Within LDA, RbPbI2Br [Pmmm, No. 47] (at 8 GPa) is found to have a lattice constant a of 3.755 Å, a lattice constant b of 5.351 Å, a lattice constant c of 7.958 Å, a density of 6.505 g/cm³, a mean distance to the nearest neighbour of 3.007 Å and a shortest distance from Rb to its first shell of neighbours of 3.646 Å.

Within PBE+U, K2MgMnF6 [P4/mmm] is found to have a net magnetic moment of 0.00 μB per atom.

IrNi7Si8 [Cm, No. 8] (+2% biaxial strain in the (001) plane) was studied in PBEsol, where its volume equals 12.4 Å³ per atom.

Within r²SCAN, ScPb2NbO6 [Amm2] is found to have a density of 7.688 g/cm³, a mean distance to the nearest neighbour of 2.033 Å, a lattice constant a of 8.062 Å, a lattice constant b of 5.842 Å, a lattice constant c of 5.947 Å and a mean distance from the Nb site to its 6 nearest neighbours of 2.049 Å.

Within rigid-ion Morse (force field), Mg2ZrGeO6 [R3, No. 146] is found to have a lowest optical phonon at the zone centre (negative if imaginary) of 198.3 cm⁻¹.

Within PBE, NaAgCl2 [P-3m1] is found to have a mean electron effective mass of 0.42 electron masses.

Within PBEsol, Ge3Si3N8 [Pm] (+1% biaxial strain in the (010) plane) is found to have a longest distance from N to its first shell of neighbours of 1.882 Å and a strain normal to the (010) plane of -0.408 %.

Within GFN1-xTB (tight binding), ordered Si0.5Ge0.25Sn0.25 [R3m, No. 160] (+3% biaxial strain in the (10-10) plane) is found to have a volume of 25.5 Å³ per atom.

SrAg4SnO4 [C2, No. 5] was studied in MACE-MPA-0 (machine-learned potential) (remark: without LO-TO splitting), where its highest zone-center phonon frequency equals 439 cm⁻¹.

Within PBE, WMo2Si6 [C222, No. 21] (-4.5% uniaxial strain along [010]) is found to have a lowest optical phonon at the zone centre (negative if imaginary) of 168.8 cm⁻¹.

Cd2ZnSSe2 [Cm, No. 8] (+1% biaxial strain in the (100) plane) was studied in Stillinger-Weber (force field), where its volume equals 25.2 Å³ per atom.

Within PBE, AgCd2FeTe4 [Cm, No. 8] (+3% biaxial strain in the (001) plane, other dimensions held) is found to have a mean distance to the nearest neighbour of 2.747 Å, a shortest distance from Te to its first shell of neighbours of 2.601 Å and a longest distance from Te to its first shell of neighbours of 2.933 Å.

Within PBEsol, FePdB2 [I-4m2] (on the lattice of FeCoB2) is found to have a density of states within about 0.2 eV of the Fermi level of 0.578 states/eV per atom, a spin polarisation near the Fermi level of -69.65 % and a largest spin moment on one atom of 0.632 μB.

HfSi3O8 [C2, No. 5] (+1.6% uniaxial strain along [001], other dimensions held) was studied in PBE, where its mean electron effective mass equals 0.63 electron masses.

Within PBE, Pd3Sn [Pmmn] is found to have a volume of 16.8 Å³ per atom. As measured, Pd3Sn (Pm-3m) has a volume of 15.71 Å³/atom (diffraction).

ZrTi2Nb2N5 [R3m, No. 160] (-1.2% uniaxial strain along [0001]) was studied in r²SCAN, where its theoretical band gap equals 0.00 eV.

CsCu2Br3 [Cmcm, No. 63] was studied in PBE+D3, where its hole mass (harmonic mean over directions) equals 1.827 m_e.

ordered Si0.875Ge0.125 [P-43m, No. 215] (+1.2% biaxial strain in the (001) plane) was studied in LDA+SOC, where its theoretical band gap equals 0.21 eV.

Within HSE06@PBE, NaLaSn2O6 [Fm-3m] (at 12 GPa) is found to have a theoretical band gap of 4.01 eV.

Within SevenNet-0 (machine-learned potential), LiLaTiNbO6 [F-43m, No. 216] is found to have a lowest optical phonon at the zone centre (negative if imaginary) of -199.6 cm⁻¹.

CoAgSi2 [Pmn21] was studied in r²SCAN, where its theoretical band gap equals 0.00 eV.

Within PBEsol+D3, BiSb3SeTe5 [Cm, No. 8] (remark: doubtful: it includes the strain energy of another functional's geometry) is found to have a formation energy of -0.12 eV per atom.

ordered Si0.5Sn0.5 [I-4m2, No. 119] (at 1.5 GPa) was studied in PET-OMat-S (machine-learned potential), where its volume equals 21.5 Å³ per atom.

Within PBE, Sr2RuNbO6 [C2/m, No. 12] (+2% uniaxial strain along [010]) is found to have a density of states within about 0.2 eV of the Fermi level of 0.314 states/eV per atom, a spin polarisation near the Fermi level of -82.14 % and a largest spin moment on one atom of 0.796 μB.

Within r²SCAN, ordered Ta0.5Nb0.5C [P-6m2, No. 187] (remark: doubtful: it includes the strain energy of another functional's geometry) is found to have a formation energy of -0.27 eV per atom.

PbSnGe2 [P3m1, No. 156] was studied in PET-OMat-S (machine-learned potential), where its elastic constant C44 equals 20.15 GPa.

InGa3O6 [R3] (-1.2% biaxial strain in the (0001) plane) was studied in PET-OMat-S (machine-learned potential), where its volume equals 10.7 Å³ per atom.

Within HSE06@PBE, corundum-type Ga2O3 (-1.2% uniaxial strain along [11-20]) is found to have a theoretical smallest direct gap of 4.627 eV. When unstrained Ga2O3 (α (corundum), R-3c) is measured, the smallest direct gap is 5.3 eV.

Within PBEsol, wurtzite MgO (on the lattice of ZnO) is found to have a bulk modulus of 124 GPa. Experimentally, unstrained MgO (periclase, Fm-3m) has a bulk modulus of 162 GPa (298 K).

Within rev-vdW-DF2, a freestanding sheet of PbSnSe3 (+1.2% uniaxial strain in its plane, at right angles to a shortest lattice vector) is found to have a mean distance to the nearest neighbour of 2.793 Å, a height between the outermost atoms of 7.197 Å, a shortest distance from Se to its first shell of neighbours of 2.772 Å, a longest distance from Se to its first shell of neighbours of 2.830 Å and a transverse strain in the plane of -0.221 %.

NiSn [Pnma, No. 62] was studied in MACE-MPA-0 (machine-learned potential), where its formation energy equals -0.19 eV per atom. Experiment gives NiSn (phase not stated) a formation enthalpy of -62.7 kJ/mol (298 K).

Zn2WGeO6 [R3, No. 146] was studied in PET-OMAD-S (machine-learned potential), where its lowest optical phonon at the zone centre (negative if imaginary) equals 64.37 cm⁻¹.